First-principles data

## C1 N2 Nb1 Zr2 [P3m1, no. 156]
PET-OMat-S (machine-learned potential) results
volume: 12.0 Å³ per atom

## Ge1 Si9 [R3m, no. 160], uniaxial strain ∥ [0001]: +0.8%
DFT (PBEsol) results
lattice constant a: 3.854 Å
lattice constant c: 47.60 Å
density: 2.648 g/cm³
mean distance to the nearest neighbour: 2.362 Å
shortest distance from Ge to its first shell of neighbours: 2.378 Å
longest distance from Ge to its first shell of neighbours: 2.411 Å

## C1 Ca3 Se1 [Pm-3m, no. 221], at the lattice parameters of Ca<sub>3</sub>CTe
DFT (LDA) results
remark: without LO-TO splitting
highest zone-center phonon: 369 cm⁻¹

## Hf1 O6 Pb2 Sn1 [P4/mmm, no. 123]
DFT (PBE) results
electron effective mass: 0.31 electron masses

## Ag4ClI3 [Cm], at 0.5 GPa
GFN1-xTB (tight binding) results
computed band gap: 2.49 eV

## In1 Li1 O6 Ti2 [R3, no. 146]
DFT (PBEsol) results
volume: 10.8 Å³ per atom

## Cu1 F2 Li1 [P4/mmm, no. 123]
DFT (PBE) results
formation energy: -1.78 eV per atom

## Bi1 Li2 Sb1 Te4 [Pmma, no. 51]
SevenNet-l3i5 (machine-learned potential) results
volume: 30.0 Å³ per atom

## Al1 Ga3 Sb4 [P3m1, no. 156]
DFT (PBE) results
volume: 30.1 Å³ per atom

## Mo1 O5 Zr1 [Pm, no. 6], biaxial ε<sub>∥</sub> = -1%, (010) plane
DFT (PBE) results
lattice constant a: 3.935 Å
lattice constant b: 3.802 Å
lattice constant c: 6.526 Å
density: 4.594 g/cm³
mean distance to the nearest neighbour: 1.889 Å
shortest distance from Mo to its first shell of neighbours: 1.768 Å

## Ge1 Si4 Sn3 [P2, no. 3]
DFT (r2SCAN) results
volume: 25.5 Å³ per atom

## Bi2 Fe1 O6 Ru1 [R3, no. 146]
DFT (PBE) results
remark: not the ground state; doubtful
magnetic moment: 0.39 μB per atom

## Co3 Mo1 [Pm-3m, no. 221]
DFT (PBE) results
magnetic moment: 0.08 μB per atom

## high-temperature hexagonal CsCuCl<sub>3</sub>, at 3 gigapascals
DFT (PBE) results
lattice constant a: 6.965 Å
lattice constant c: 5.839 Å
density: 4.100 g/cm³
mean distance to the nearest neighbour: 2.640 Å
shortest distance from Cl to its first shell of neighbours: 2.429 Å
longest distance from Cl to its first shell of neighbours: 2.429 Å
experimental value: CsCuCl3 (α, hexagonal perovskite, P63/mmc) at ambient pressure: a = 7.245, c = 6.15 Å (466 K)

## InGaP2 [P3m1], -1.6% biaxial strain in the (0001) plane
GFN1-xTB (tight binding) results
lowest optical phonon at the zone centre (negative if imaginary): 52.26 cm⁻¹

## Fe2CoAu [P4/mmm], -1.5% biaxial strain in the (110) plane
DFT (PBE) results
lattice constant a: 3.076 Å
density: 11.66 g/cm³
shortest distance from Au to its first shell of neighbours: 2.666 Å
longest distance from Au to its first shell of neighbours: 3.076 Å
strain normal to the (110) plane: 1.100 %

## RbCdF3 [Pm-3m], -0.75% biaxial strain in the (110) plane
DFT (PBE) results
electron effective mass: 0.43 electron masses

## Ru2CoSn [Fm-3m]
DFT (PBEsol) results
lattice constant a: 6.113 Å
density: 11.04 g/cm³
mean distance to the nearest neighbour: 2.647 Å

## Cd2 O6 Sn1 Ti1 [R3, no. 146], biaxial ε<sub>∥</sub> = +1%, (0001) plane
DFT (PBEsol) results
remark: doubtful
hole mass (harmonic mean over directions): 1.362 m_e

## Ge2 Ni3 Pt1 Si2 [Pm, no. 6]
SevenNet-0 (machine-learned potential) results
bulk modulus: 146 GPa

## C1 Si4 Sn1 [P3m1, no. 156], biaxial ε<sub>∥</sub> = +0.8%, (0001) plane
MACE-MPA-0 (machine-learned potential) results
remark: doubtful: it relaxed to a cell whose proportions differ from the given one's by over 8%
energy relative to the unstrained cell: 0.310 meV/atom
mean in-plane stress, positive in tension: 0.359 GPa

## 3R-MoS2 [R3m], +1.5% biaxial strain in the (0001) plane
GW (G0W0@PBE) results
computed band gap: 1.09 eV

## rock-salt InN [Fm-3m, no. 225]
GFN1-xTB (tight binding) results
volume: 14.3 Å³ per atom
experimental value: InN (P63mc): volume = 15.39 Å³/atom (diffraction)

## AlN [F-43m]
PBE+D3(BJ) results
volume: 10.4 Å³ per atom
experimental value: AlN (P63mc): volume = 10.43 Å³/atom (diffraction)